According to BEEF-vdW, Y3Ag2Al [P4/mmm, No. 123] has an atomic volume of 24.2 Å3/atom. At the hybrid DFT (HSE06) level, zinc-blende InP [F-43m] (+1% biaxial strain in the (110) plane) (remark: without LO-TO splitting) shows a highest optical phonon frequency at Γ of 297 cm-1. In the lab, unstrained InP (zinc blende, F-43m) shows a highest zone-centre phonon of 302 cm⁻¹ (confocal micro-Raman). At the MACE-MPA-0 (machine-learned potential) level, NiAl5 [C2/m] shows an atomic volume of 14.8 Å3/atom. At the DFT (r2SCAN) level, AlY2Sc [P4/mmm] shows an atomic volume of 26.6 Å3/atom. According to WC, LiLa2AuO2Te2 [P-4m2, No. 115] (under biaxial strain of -0.75% in the (001) plane) has a calculated bandgap energy of 1.17 eV. According to MS1, MgMoO4 [Cmcm, No. 63] has a directionally averaged hole effective mass (harmonic mean) of 1.370 m₀. At the DFT (r2SCAN) level, Rb2LiAlF6 [Fm-3m, No. 225] shows a calculated bandgap energy of 8.66 eV. At the DFT (LDA) level, ScPd5S [P4/mmm, No. 123] (remark: doubtful: the average over energy may be far from the value at the Fermi level itself, and can even change the other way) shows a DOS within ~0.2 eV of EF of 0.445 states/eV per atom. At the DFT (PBEsol) level, ordered Cd0.25Zn0.75S0.75Se0.25 [R3m, No. 160] (applied [0001]–[11-20] shear of +3%) shows an E_strain of 1.351 meV/atom and a shear stress of 0.678 GPa. At the WC level, Sr2CuO2F [R-3m, No. 166] (remark: doubtful: it includes the strain energy of another functional's geometry) shows an enthalpy of formation of -2.46 eV/atom. According to DFT (r2SCAN), MnCo2Pd [P4mm, No. 99] (remark: doubtful: it relaxed to a cell whose proportions differ from the given one's by over 8%) has a polycrystalline longitudinal elastic wave velocity vl of 5.157 km/s, a polycrystalline transverse sound velocity of 2.643 km/s and a Debye temperature ΘD from the average sound velocity of 375.2 K. At the r²SCAN+SOC level, In6PSb5 [C222, No. 21] shows an atomic volume of 33.5 Å3/atom.